Experimentally, In (I4/mmm) has a volume of 26.14 Å³/atom (diffraction). At the PBE level, indium (In) [I4_1/amd, tetragonal] (remark: doubtful) shows an average volume per atom of 28.2 Å³ per atom. According to PBEsol, ordered Hg0.25Zn0.75S [Pm, monoclinic] (at 6 GPa) has a cell parameter a of 6.243 angstrom, a b-axis lattice constant of 3.753 angstrom, a cell length c of 6.572 angstrom, a density of 5.662 g/cc, a ⟨d_NN⟩ of 2.290 angstrom and a d_min(Zn–first shell) of 2.245 angstrom.